First-principles data

Q: What does rev-vdW-DF2 give for ordered NbSe0.75S1.25 (Cm, no. 8) (Cm-ordered, unlike-pair fraction 58%) (remark: doubtful: it includes the strain energy of another functional's geometry)?
A: The enthalpy of formation is -1.06 eV atom⁻¹.

Q: What does PBEsol give for Cu4CdSi2S7 (C2)?
A: The enthalpy of formation is -0.53 eV atom⁻¹.

Q: What does PBEsol+DMFT give for LiCo2IO6 (R3, no. 146)?
A: The largest long-lived d-shell local moment in the paramagnetic state is 0.553 μB and the maximum instantaneous local moment of a d shell is 1.193 μB.

Task: estimate the RPA@r2SCAN result for CuAl (R-3m, no. 166).
Answer: total energy with respect to the Cmcm structure 59.14 meV/atom

Q: What does HSE06 give for InNbO4 (P2/c) (+1% uniaxial strain along [010])?
A: The strong optical absorption onset E_onset at 10 μm⁻¹ is 5.210 eV, the reflectance (589 nm) is 13.47 %, the n(589 nm) is 2.160, the extinction coefficient at 589 nm is 0.000, the n(193 nm) is 2.574 and the extinction coefficient at 193 nm is 1.458.

Task: estimate the TM result for Ta3V3N10 (Amm2, no. 38).
Answer: computed E_g (direct) 0.591 eV

Task: estimate the PBEsol result for BaPbAu2As2 (P-3m1, no. 164).
Answer: enthalpy of formation -0.50 eV atom⁻¹

Task: estimate the MACE-MPA-0 (machine-learned potential) result for ordered Sn0.5Ge0.5S2 (P-42c, no. 112) (remark: without LO-TO splitting).
Answer: ω_max(Γ) 359 cm-1

Task: estimate the PBEsol result for Ni2Ge (P4/nmm, no. 129) ((001)-plane biaxial strain: -2%) (remark: doubtful: the average over energy may be far from the value at the Fermi level itself, and can even change the other way).
Answer: density of states within about 0.2 eV of the Fermi energy 0.273 states/eV per atom

Q: What does rSCAN give for AgAuNiSn (P3m1, no. 156) (under 2.5 GPa pressure)?
A: The density of states within about 0.2 eV of the Fermi energy is 0.349 states/eV per atom and the Fermi-surface average of v_F is 6.442 10⁵ m/s.

Task: estimate the PBEsol result for Mg4As2N (I4/mmm, no. 139).
Answer: stiffness matrix element C33 145.2 GPa, stiffness matrix element C44 16.32 GPa, polycrystalline Poisson's ratio ν (Hill average) 0.331, longitudinal acoustic velocity (polycrystalline average) 5.635 km s⁻¹, transverse wave speed c_T in a polycrystalline solid 2.833 km s⁻¹ and Θ_D (elastic) 369.5 K

Task: estimate the r2SCAN result for Ba3RhC3N3 (P6_3/m, no. 176) (under 6 GPa pressure).
Answer: computed E_g (direct) 1.309 eV

Q: What does HSE06 give for ordered In0.5Al0.5As (P3m1, no. 156) ((11-20)-plane biaxial strain: -3%, cell clamped out of plane)?
A: The nearest-neighbor distance averaged over all atoms is 2.450 Å, the shortest As nearest-neighbour distance is 2.403 Å and the longest As–X distance (X = first-shell neighbor) is 2.580 Å.

Q: What does r2SCAN give for SrAgAs (P-6m2)?
A: The cell volume per atom is 25.3 Å³/atom.
As measured, SrAgAs (P63/mmc) has a volume of 24.55 Å³/atom (diffraction).

Task: estimate the vdW-DF-C09 result for gamma-nitrogen (N).
Answer: cell volume per atom 17.8 Å³/atom

Q: What does PET-MAD-S 1.6 (machine-learned potential) give for RaAgSF (P4/nmm, no. 129) (ε_[001] = +1.5%, uniaxial)?
A: The cell volume per atom is 23.2 Å³/atom.

Task: estimate the GFN1-xTB (tight binding) result for ZrS (P6_3/mmc, no. 194) (remark: doubtful: it relaxed to a cell whose proportions differ from the given one's by over 8%).
Answer: longitudinal acoustic velocity (polycrystalline average) 3.804 km s⁻¹, transverse wave speed c_T in a polycrystalline solid 1.769 km s⁻¹ and Θ_D (elastic) 217.7 K

Task: estimate the r2SCAN-L result for BeCd6Te7 (R3, no. 146).
Answer: m_e* 0.11 m₀

Task: estimate the HSE06 result for In6TaVO8 (Pmm2, no. 25) ((001)-plane biaxial strain: +1.6%).
Answer: cell length a 6.020 Å, b-axis lattice constant 8.005 Å, unit-cell edge length c 6.665 Å, calculated density 5.422 g cm⁻³, nearest-neighbor distance averaged over all atoms 2.012 Å and shortest Ta nearest-neighbour distance 1.841 Å

Q: What does optPBE-vdW give for Ru4NiCu3Al8 (Amm2)?
A: The cell volume per atom is 13.4 Å³/atom.

Q: What does PBEsol give for a freestanding sheet of GeInGaTe4?
A: The enthalpy of formation is -0.15 eV atom⁻¹.

Q: What does HSE06 give for Ag2InGaTe4 (I-42m, no. 121)?
A: The m_e* is 0.07 m₀.

Task: estimate the PBEsol+DMFT result for Co7Ag (Fmm2) (+3% biaxial strain in the (001) plane).
Answer: largest long-lived d-shell local moment in the paramagnetic state 0.969 μB, maximum instantaneous local moment of a d shell 1.668 μB and quasiparticle mass enhancement 2.587

Q: What does r2SCAN give for Mg2HgZnTe4 (P3m1, no. 156)?
A: The cell volume per atom is 32.9 Å³/atom.

Task: estimate the rev-vdW-DF2 result for TaTi2S4Se2 (P3m1, no. 156).
Answer: calculated density 5.069 g cm⁻³, nearest-neighbor distance averaged over all atoms 2.498 Å, cell length a 3.372 Å, unit-cell edge length c 18.72 Å and mean Ti-site bond distance (CN = 6) 2.452 Å

Task: estimate the HSE06 result for NiCu5 (Cmmm, no. 65).
Answer: density of states within about 0.2 eV of the Fermi energy 0.241 states/eV per atom

Task: estimate the MACE-MPA-0 (machine-learned potential) result for InSn (P-6m2).
Answer: enthalpy of formation 0.03 eV atom⁻¹

Task: estimate the HSE06 result for AsNO (I2_12_12_1, no. 24).
Answer: m_e* 0.49 m₀

Q: What does PET-OMat-S (machine-learned potential) give for Mo4Ru2NiAl9 (P4mm) (remark: without LO-TO splitting)?
A: The ω_max(Γ) is 416 cm-1.

Task: estimate the PBEsol result for PbCdTe2 (C2/m, no. 12) (constrained to the PbZnTe2 lattice).
Answer: density of states within about 0.4 eV of the Fermi energy 0.153 states/eV per atom

Task: estimate the r2SCAN+D3(BJ) result for C12H12Cl4AuN2 (P-1) (at 1 GPa).
Answer: longest C–X distance (X = first-shell neighbor) 1.443 Å and volume strain ε_V -5.254 %

Q: What does r2SCAN+rVV10 give for Sn3HfS3Se5 (P3m1, no. 156) ((0001)-plane biaxial strain: -2%)?
A: The strong optical absorption onset E_onset at 10 μm⁻¹ is 2.140 eV, the reflectance (589 nm) is 33.15 %, the n(589 nm) is 3.662, the extinction coefficient at 589 nm is 0.422, the n(193 nm) is 2.286 and the extinction coefficient at 193 nm is 2.427.